Calculated properties

Calculations on SiS2 (P3221) (at 4.5 GPa) with PET-OMAD-S (machine-learned potential) (remark: without LO-TO splitting) yield a highest phonon wavenumber at q = 0 (without LO–TO splitting) of 558 cm^-1. As measured, SiS2 (bulk chain structure of edge-sharing tetrahedra, Ibam) at ambient pressure has a highest zone-centre phonon of 630 cm⁻¹ (Raman). Calculations on TiW4 (R-3m) with r2SCAN (remark: without LO-TO splitting) yield a highest phonon wavenumber at q = 0 (without LO–TO splitting) of 293 cm^-1. Calculations on MgRh2Al (Fm-3m) with PBEsol (remark: without LO-TO splitting) yield a highest phonon wavenumber at q = 0 (without LO–TO splitting) of 347 cm^-1. Calculations on HfCoNiSi3 (R3m) (at 6 GPa) with PET-OMat-S (machine-learned potential) (remark: without LO-TO splitting) yield a highest phonon wavenumber at q = 0 (without LO–TO splitting) of 360 cm^-1.